Calculated properties

Formula, Space group, System, Theory, Remark, Result, experimental value
ZrNb2TaS8, "P3m1, trigonal", -, optPBE-vdW, -, ΔEf -1.27 eV atom⁻¹, -
Cd4SSeTe2, "P3m1, trigonal", -, PET-OMAD-S (machine-learned potential), -, elastic constant C44 12.49 GPa; Voigt-Reuss-Hill Poisson ratio ν_VRH 0.356; longitudinal acoustic velocity (polycrystalline average) 3.402 km s⁻¹; S-wave velocity of the polycrystalline material 1.610 km s⁻¹; Debye temperature (elastic) 173.2 K, -
NbP2, "C2/m, monoclinic", "ε_[010] = +3.6%, uniaxial", PBEsol+DMFT, -, highest long-lived on-site d-electron moment in the paramagnetic (PM) phase 0.047 Bohr magnetons; largest equal-time local magnetic moment of any d shell 1.697 Bohr magnetons; quasiparticle mass enhancement factor m*/mb 1.033, -
Zr2Rh2AsP, "P-4m2, tetragonal", -, SevenNet-0 (machine-learned potential), -, elastic constant C44 7.86 GPa; Voigt-Reuss-Hill Poisson ratio ν_VRH 0.462; longitudinal acoustic velocity (polycrystalline average) 4.670 km s⁻¹; S-wave velocity of the polycrystalline material 1.246 km s⁻¹; Debye temperature (elastic) 159.7 K, -
BeZnTe2, "P-4m2, tetragonal", -, HSE06, doubtful: it includes the strain energy of another functional's geometry, energy relative to the composition-weighted average of ZnTe and BeTe in their F-43m forms 24.65 meV per atom, -
Cu2CdSiSe4, "I-42m, tetragonal", -, PBEsol+D3, doubtful: it includes the strain energy of another functional's geometry, ΔEf -0.35 eV atom⁻¹, -
NiAu4Ag, "P4/mmm, tetragonal", "+1.5% shear, axes [100] and [001]", EAM (force field), -, lowest ω_opt(Γ) (< 0 if imaginary) 44.16 1/cm, -
ZnHfSiO5, "C2/c, monoclinic", -, HSE06, -, calculated minimum direct energy gap 5.687 eV, -
NbMoGe2Si2, "Amm2, orthorhombic", -, r2SCAN, -, ΔEf -0.27 eV atom⁻¹, -
RbMg4P2Bi, R-3m, -, PBEsol, -, calculated band gap 0.87 eV, -
Ca2RuIrGaSi, "Pmm2, orthorhombic", -, PBEsol, -, lowest ω_opt(Γ) (< 0 if imaginary) 127.0 1/cm, -
CuCdI3, "C2/m, monoclinic", -, N12-SX, -, calculated band gap 2.29 eV, -
epsilon1-Cu3Ge, "Pmmn, orthorhombic", "ε_[001] = -1.5%, uniaxial", r2SCAN, -, lowest ω_opt(Γ) (< 0 if imaginary) 108.5 1/cm, -
NiCu3Al2, "Cmmm, orthorhombic", -, vdW-DF3-opt2, -, DOS near EF (about ±0.2 eV) 0.369 states/eV per atom, -
Mg5Se2Te3, I-4m2, +0.8% uniaxial strain along [001], optB88-vdW, -, strain energy per atom 0.119 meV per atom; uniaxial stress (tension positive) 0.166 GPa, -
Sc2HfC2, "Immm, orthorhombic", -, r2SCAN, -, DOS near EF (about ±0.4 eV) 0.342 states/eV per atom, -
ordered Hf0.5Ti0.5W3, "Cmmm, orthorhombic", -, HSE06, -, ΔEf 0.10 eV atom⁻¹, -
ordered Ga0.25Al0.75Sb, "Pmm2, orthorhombic", -, WC, -, volume 28.9 Å³ per atom, -
Sc8Zr2ZnHg, "I4/mmm, tetragonal", "ε_[110] = -1%, uniaxial", r2SCAN, -, DOS near EF (about ±0.4 eV) 1.271 states/eV per atom; strain energy per atom 0.449 meV per atom; uniaxial stress (tension positive) -0.645 GPa, -
Ti3C2N, "I4/mmm, tetragonal", with the lattice vectors of Zr3C2N, r2SCAN, -, "DOS near EF (about ±0.2 eV) 0.350 states/eV per atom; Drude plasma energy ħω_p averaged over directions 4.352 eV; free-carrier plasma energy in the ab plane 4.353 eV; c-axis Drude plasma frequency 4.350 eV; bulk resistivity × MFP, directional mean 13.89 10⁻¹⁶ Ω m²; (ρλ)_ab 13.79 10⁻¹⁶ Ω m²", -
cooperite (PtS), -, biaxially strained by -0.8% in the (110) plane, GFN1-xTB (tight binding), doubtful: it relaxed to a cell whose proportions differ from the given one's by over 8%, lowest ω_opt(Γ) (< 0 if imaginary) 76.09 1/cm, -
BaAg2Si2, "I4/mmm, tetragonal", biaxially strained by +2% in the (110) plane, PET-OMat-S (machine-learned potential), -, strain energy per atom 5.770 meV per atom; average in-plane stress (tensile positive) 2.076 GPa, -
InGaO3, "R32, rhombohedral", -, r2SCAN, -, volume 11.1 Å³ per atom, InGaO3 (P63/mmc): volume = 11.42 Å³/atom (diffraction)
Rb2CaThO4, "P2/m, monoclinic", biaxially strained by +1.2% in the (010) plane, HSE06, -, calculated minimum direct energy gap 4.667 eV, -
BaCaGa, "I4mm, tetragonal", -, HISS+SOC, -, DOS near EF (about ±0.2 eV) 0.677 states/eV per atom; ⟨vF⟩ 4.547 10⁵ m/s, -
Nb2Zn, "I4/mmm, tetragonal", -, PET-OMat-S (machine-learned potential), -, elastic constant C44 64.11 GPa; Voigt-Reuss-Hill Poisson ratio ν_VRH 0.332; longitudinal acoustic velocity (polycrystalline average) 5.182 km s⁻¹; S-wave velocity of the polycrystalline material 2.596 km s⁻¹; Debye temperature (elastic) 336.1 K, -
Cd4HgSTe4, "R3m, rhombohedral", -, HSE06, -, calculated band gap 0.73 eV, -
In4BiSb3, "P-43m, cubic", "ε = +2.4% along [001], all other strain components zero", r2SCAN, without LO-TO splitting, highest Γ-point phonon frequency 162 1/cm, -
Li5AgCu4, "Cmmm, orthorhombic", "ε = -2.25% along [100], all other strain components zero", r2SCAN, without LO-TO splitting, highest Γ-point phonon frequency 458 1/cm, -
NaMgHgSb, F-43m, -, PBEsol, doubtful: the gap is so narrow that the bands may be inverted, hole effective mass (harmonic mean over directions) 0.116 m_e, -
Ti3Pt, "Pm-3n, cubic", pressurized to 1.5 GPa, PBEsol, -, DOS near EF (about ±0.2 eV) 1.206 states/eV per atom, -
Sc6Sn2C, Fm-3m, -, HSE12, -, calculated band gap 0.00 eV, -